DFT results

compound	space group	case	functional	remark	ω_max(Γ) [cm^-1]	lab value
PbCdSSe	R3m, #160	P = 4 GPa	PET-OMat-S (machine-learned potential)	without LO-TO splitting	222	-
rock-salt TiN	Fm-3m	-	RPBE	without LO-TO splitting	493	-
Na2MgSn	P63/mmc	-1.5% biaxial strain in the (0001) plane	PBEsol	without LO-TO splitting	226	-
TiNbRu2	Fm-3m, #225	P = 10 GPa	r2SCAN	without LO-TO splitting	233	-
TaNbW2As8	Cm, #8	-	PET-MAD-S 1.6 (machine-learned potential)	without LO-TO splitting	272	-
In2PSb	R3m	-	PET-OMat-S (machine-learned potential)	without LO-TO splitting	289	-
SnGe2Te3	I4/mmm	-	PBEsol	without LO-TO splitting	117	-
ErTaC2	R-3m, #166	-	SevenNet-0 (machine-learned potential)	without LO-TO splitting	663	-
GeSb2SeTe3	Imm2, #44	-	PET-OMat-S (machine-learned potential)	without LO-TO splitting	210	-
YNbO4 (yttrium orthoniobate)	P-4m2, #115	-	optB88-vdW	without LO-TO splitting	634	YNbO4 (M fergusonite (monoclinic), C2/c): highest zone-centre phonon = 815 cm⁻¹ (powder, Raman-active modes only, Raman spectroscopy)
Al4PAs2Sb	Pmm2, #25	+2.4% [100] uniaxial strain	PBEsol	without LO-TO splitting	411	-
rock-salt zirconium(III) nitride	Fm-3m, #225	-	PW91	without LO-TO splitting	478	-
Hg3SeTe2	P-3m1, #164	keeping the Pb3SeTe2 lattice	MACE-MPA-0 (machine-learned potential)	without LO-TO splitting	57	-
SnMgSeTe	R3m, #160	-	PET-OMAD-S (machine-learned potential)	without LO-TO splitting	198	-
CsMgBiH6	P3m1, #156	-	PBEsol	without LO-TO splitting	1585	-
ordered MgS0.5Te0.5	P3m1, #156	-2% isotropic strain within the (0001) plane	PBEsol	without LO-TO splitting	370	-
ScN (scandium(III) nitride)	Fm-3m, #225	keeping the TiN lattice	SevenNet-l3i5 (machine-learned potential)	without LO-TO splitting	458	ScN (Fm-3m): highest zone-centre phonon = 340.7 cm⁻¹ (film, spectroscopic ellipsometry)
TaWSe4	Cmmm, #65	-	MACE-MPA-0 (machine-learned potential)	without LO-TO splitting	250	-
white tin (elemental tin)	-	-1% isotropic strain within the (001) plane	PW91	without LO-TO splitting	129	unstrained Sn (beta-Sn, body-centred tetragonal, I41/amd): highest zone-centre phonon = 125.1 cm⁻¹ (300 K, Raman scattering)
InGaN2	P3m1	+1.5% uniaxial strain along [1-100]	PBEsol	without LO-TO splitting	641	-
Rb3Ag3Bi2	P-6m2, #187	-	PET-OMAD-S (machine-learned potential)	without LO-TO splitting	153	-
cubic SrTiO3	Pm-3m	-1% uniaxial strain along [001]	rigid-ion Morse (force field)	without LO-TO splitting	703	unstrained SrTiO3 (cubic perovskite, Pm-3m): highest zone-centre phonon = 546 cm⁻¹ (earlier experimental reports)
RhAgCu2	Pmm2, #25	-	PET-OMat-S (machine-learned potential)	without LO-TO splitting	230	-
ThO2	Fm-3m	-2% biaxial strain in the (001) plane	r2SCAN	without LO-TO splitting	483	ThO2 (Fm-3m): highest zone-centre phonon = 466 cm⁻¹ (by Raman spectroscopy, on a single crystal)